DFT results

MgV2O5 (space group #63) | PBEsol | unit-cell parameter a: 3.655 Å | b-axis length: 10.03 Å | lattice constant c: 10.96 Å [experiment: a = 3.692 Å (X-ray diffraction, on the paper's own axes)]
PtAuGa2 (space group #164), Pd-for-Au substitution (PdAu), 1 out of 9 | r2SCAN | unit-cell parameter a: 3.903 Å | lattice constant c: 5.397 Å | average of the 8 shortest interatomic distances from the doping site: 2.626 Å | relative change in volume per atom: -0.718 %
YZrN2 (space group P4/mmm) | TM | N(E) within ~0.2 eV of EF: 0.233 states/eV per atom | average electron speed at the Fermi level: 8.638 10⁵ m/s
Cs2I3BrF2 (space group #107) | LDA | ΔHf: -1.70 eV per atom
Hf4IrRh3As4 (space group #215) | r2SCAN | directional harmonic mean hole mass ⟨1/mh*⟩⁻¹: 0.216 m_e | isotropic shear modulus μ (Hill approximation): 63.30 GPa | VRH-averaged elastic modulus E: 168.9 GPa | E_mix (ref. HfRhAs and HfIrAs, both F-43m): 0.528 meV per atom | isotropic Poisson ratio (VRH): 0.335 | polycrystalline longitudinal sound velocity: 4.735 km/s
(110)-oriented ordered In0.5Ga0.5Sb surface (space group #26), 7.7 Å thick film | GW (G₀W₀@PBEsol) | calculated bandgap: 1.28 eV [experiment: bulk In0.5Ga0.5Sb (alloy, F-43m): band gap = 0.34 eV]
Y4P3Se (space group #139), Bi-for-Y substitution (BiY) (next to 5 P and 1 Se), 1 out of 16 | PBEsol | N(E) within ~0.4 eV of EF: 0.213 states/eV per atom
(001)-oriented Ba4PtP surface (space group #15), 6.3 Å thick film | HSE06 | N(E) within ~0.2 eV of EF: 0.663 states/eV per atom
cubic barium silicide, Bi-for-Si substitution (BiSi), 1 out of 32 | r2SCAN+rVV10 | energy of substitution: 0.54 eV
PdAu5In2 (space group #55), neutral Au vacancy defect (VAu) (site 3 of 3), 32-atom host supercell | PBEsol | N(E) within ~0.4 eV of EF: 0.364 states/eV per atom
Ga4Al2P3As3 (space group #6), neutral Al antisite on the Ga site (AlGa) (next to 2 As and 2 P), 24-atom host supercell | r2SCAN | mean radial shift ⟨Δr⟩ of the defect's first neighbours (negative if inward): -0.003 Å | largest displacement magnitude among host-lattice atoms: 0.006 Å
BiInSe3 (space group Pnma), (010) surface, 6.1 Å film | BLYP | E_vac − E_CBM: 3.56 eV